Computed values

When CdI2-type hafnium disulfide is calculated with HSE06+D3, the theoretical band gap is 1.60 eV. In experiments on it, the band gap is 1.96 eV (1T octahedral layered).

When Ta2CuH3 (P4/nmm, No. 129) is calculated with r2SCAN, the net spin moment is 0.00 μ_B/atom.

We ran r2SCAN on CeThN2Te (Cmmm, No. 65) and found that its net spin moment is 0.00 μ_B/atom.

When Ba2NiIrBr (P-6m2, No. 187) is calculated with PBEsol, the electrical resistivity due to phonon scattering at room temperature along the least resistive direction is 67.75 μΩ·cm, the ρ_max/ρ_min over crystal directions is 8.74 and the 300 K nanowire resistivity for a square cross section 8 nm on a side is 116.5 μΩ·cm.

We ran r2SCAN+rVV10 on Na3AgBr4 (Pm-3m, No. 221) and found that its mean atomic volume is 24.9 Å³ per atom.

We ran r2SCAN on LiNiH2 (P4/mmm, No. 123) and found that its net spin moment is 0.00 μ_B/atom.

When K2CuAs (Cmcm, No. 63) is calculated with r2SCAN+rVV10 with independent particles and HSE06's gap, the high-frequency dielectric constant ε∞ in the independent-particle approximation is 6.09, the spread in the absorption edge across light polarizations is 0.44 eV, the theoretical maximum solar cell efficiency for a film 500 nm thick is 15.5 % and the α at λ = 589 nm is 0.39 per μm.

When scheelite-type CaZnF4 is calculated with vdW-DF3-opt2, the mean atomic volume is 12.8 Å³ per atom. When it is measured, the volume is 13.00 Å³/atom (diffraction).

When lithium gallium nitride (Ia-3, No. 206) is calculated with HSE06, the theoretical band gap is 3.78 eV. Experiment gives Li3GaN2 (Ia-3) a band gap of 4.15 eV (cubic).

When CaAl2Se4 (Imma, No. 74) is calculated with r2SCAN, the ρ_calc is 3.83 g/cm^3, the energy above the lowest-energy combination of other phases is 6 meV/atom and the cohesive energy per atom is 4.17 eV per atom.

We ran PBEsol, harmonic on Cs3NaTe2 (Cmcm, No. 63) (element: Cs) and found that its minimum PBEsol ω_opt at Γ (< 0 if imaginary) is 28 1/cm, its ω_max(Γ) (PBEsol, no NAC) is 183 1/cm, its min ωph(q) over cell-doubling q (PBEsol, < 0 if imaginary) is 14 1/cm, its GGA-PBEsol frequency of the leading phonon instability (negative, 0 if absent) is 0 1/cm, its maximum phonon frequency (PBEsol) is 195 1/cm and its PBEsol mean phonon frequency ⟨ω⟩ is 69 1/cm.

We ran r2SCAN on RbBiSbF7 (Pmn2_1, No. 31) and found that its formation energy per atom is -2.65 eV per atom.